{"formula": "silver iodide AgI", "sg": "Fm-3m", "xc": "GFN1-xTB (tight binding)", "calculated band gap [eV]": 1.70, "lab value": "AgI (phase not stated): band gap 2.8 eV (298 K)"}
{"formula": "calcium cadmium copper oxide CaCdCu4O6", "sg": "Pmm2", "case": "(100) in-plane biaxial strain of -1.5%", "xc": "HSE06 hybrid DFT", "calculated band gap [eV]": 0.00}
{"formula": "HfNb2Mn", "sg": "Immm", "xc": "HSE06 hybrid DFT", "calculated band gap [eV]": 0.00}
{"formula": "PS3Sn", "sg": "R-3", "case": "uniaxial [11-20] strain of -2%", "xc": "GW (G₀W₀@PBE)", "calculated band gap [eV]": 2.16}
{"formula": "Br2CdCl2Rb2", "sg": "I4/mmm", "xc": "WC", "calculated band gap [eV]": 2.84}
{"formula": "potassium indium oxide KInO2", "sg": "R-3m", "xc": "r2SCAN meta-GGA", "calculated band gap [eV]": 2.84}
{"formula": "AgCuGeS2Te", "sg": "P1", "xc": "PBE0-1/3+SOC", "calculated band gap [eV]": 2.43}
{"formula": "Ru-Rh-Pt compound RuRh2Pt", "sg": "I-4m2", "case": "+1.5% [001] uniaxial strain, lateral dimensions fixed", "xc": "HSE06 hybrid DFT", "calculated band gap [eV]": 0.00}
{"formula": "CSiSnZr", "sg": "P3m1", "xc": "HSE06 hybrid DFT", "calculated band gap [eV]": 0.00}
{"formula": "kesterite Ag2S4SiZn", "xc": "r2SCAN+D3(BJ)-ATM", "calculated band gap [eV]": 2.17, "lab value": "Ag2S4SiZn (Pc): optical gap 3.28 eV (at an unstated temperature, by diffuse reflectance spectroscopy)"}
{"formula": "MoAg2Cu", "sg": "I4/mmm", "case": "on the lattice of MoRh2Cu", "xc": "HSE06 hybrid DFT", "calculated band gap [eV]": 0.00}
{"formula": "Ag-Ni-Sn compound AgNi2Sn", "sg": "P4/mmm", "xc": "DFT (PBEsol)", "calculated band gap [eV]": 0.00}
{"formula": "barium silver niobium sulfide BaAg2NbS4", "sg": "I222", "xc": "HSE06 hybrid DFT", "calculated band gap [eV]": 0.00}
{"formula": "As2NaO7Y", "sg": "C2", "case": "uniaxial [100] strain of -1%", "xc": "DSH", "calculated band gap [eV]": 8.18}
{"formula": "lithium sulfide LiS8", "sg": "C2/m", "xc": "HSE06+D3(BJ)", "calculated band gap [eV]": 0.00}
{"formula": "AlN3SiZn", "sg": "P2_1", "xc": "GW (G₀W₀@HSE06)", "calculated band gap [eV]": 5.59}
{"formula": "Ba4OP2", "sg": "Cmce", "xc": "HSE06 hybrid DFT", "calculated band gap [eV]": 1.62}
{"formula": "Mg2CdHgZn2Te6", "sg": "P2", "case": "+2.4% biaxial strain in the (001) plane, other dimensions held", "xc": "HSE06 hybrid DFT", "calculated band gap [eV]": 0.93}
{"formula": "Ca-Y-Pt compound CaYPt2", "sg": "Fm-3m", "xc": "r2SCAN+SOC", "calculated band gap [eV]": 0.00}
{"formula": "BaAl2Ge2", "sg": "Fmmm", "xc": "HSE06 hybrid DFT", "remark": "doubtful: it relaxed to a cell whose proportions differ from the given one's by over 8%", "calculated band gap [eV]": 0.00}
{"formula": "cesium rubidium magnesium hydride Cs2RbMg3H9", "sg": "R-3m", "xc": "DFT-LDA", "calculated band gap [eV]": 2.37}
{"formula": "BaLa2SnO6", "sg": "R3", "xc": "DFT (PBEsol)", "calculated band gap [eV]": 3.15}
{"formula": "AgCl6CsFrIn", "sg": "F-43m", "xc": "r2SCAN+rVV10+SOC", "calculated band gap [eV]": 1.52}
{"formula": "calcium telluride CaTe", "sg": "Pmmn", "xc": "HSE06 hybrid DFT", "calculated band gap [eV]": 3.58, "lab value": "CaTe (Fm-3m): optical gap 4.1 eV"}